- CdAl2, (100) film, about 7 Å thick ({110} on the underlying cubic axes), with Li for the outermost Cd: PBE theoretical VBM–CBM gap 0.00 eV
- orthorhombic GeHfO4(100) slab (Cmmm), 13.1 Å thick: HSE06@PBE theoretical VBM–CBM gap 2.77 eV
- orthorhombic ZrGeTe4 (Cmc21): HSE06@PBE theoretical VBM–CBM gap 0.61 eV [measured: optical gap 0.5 eV (roughly, an indirect gap, at room temperature, from a Tauc plot, on bulk flakes)]
- rock-salt MgS (Fm-3m), (001) surface, 10.4 Å film: HSE06@PBE theoretical VBM–CBM gap 3.96 eV
- orthorhombic InGaAlP3(010) slab (Imm2), 4.0 Å thick: r2SCAN theoretical VBM–CBM gap 2.06 eV
- GaAl4As4Sb (R3m), (11-20) surface, 8.3 Å film: PBE theoretical VBM–CBM gap 0.98 eV
- monoclinic Ru2CoPtSi8 (P2/m): WC theoretical VBM–CBM gap 0.00 eV
- hexagonal KCaCO3F(11-20) slab (P-6m2), 5.2 Å thick: LDA theoretical VBM–CBM gap 4.18 eV
- orthorhombic tridymite (SiO2) (C2221): TPSS theoretical VBM–CBM gap 5.90 eV [measured: SiO2 (quartz, P3121): band gap 9.0 eV (approximate)]
- HfMoCo2Si2 (Pmn21): WC theoretical VBM–CBM gap 0.00 eV
- trigonal ordered Ga0.5Al0.5As(11-20) slab (P3m1), 8.0 Å thick: HSE06 theoretical VBM–CBM gap 2.11 eV
- orthorhombic TaWO4(100) slab (Cmmm), 3.5 Å thick: PBEsol theoretical VBM–CBM gap 0.00 eV
- vacancy-ordered double perovskite Cs2SnCl6 (Fm-3m), (110) surface, 3.7 Å film: HSE06@PBE theoretical VBM–CBM gap 4.52 eV [measured: bulk Cs2SnCl6 (Fm-3m): optical gap 4.66 eV (diffuse reflectance)]
- Al4GeO8 (C2/m): PBEsol theoretical VBM–CBM gap 3.52 eV
- monoclinic Cu2GeSe3(010) slab (Cc), 11.9 Å thick: PBE (remark: doubtful: the gap is so narrow that the bands may be crossed or inverted) theoretical VBM–CBM gap 0.09 eV [measured: bulk Cu2GeSe3 (Cc): band gap 0.81 eV (300 K, optical absorption edge)]
- baddeleyite (ZrO2), (010) facet, 10.5 Å thick: HSE06@PBE theoretical VBM–CBM gap 3.51 eV [measured: bulk ZrO2 (P21/c): band gap 5.5 eV]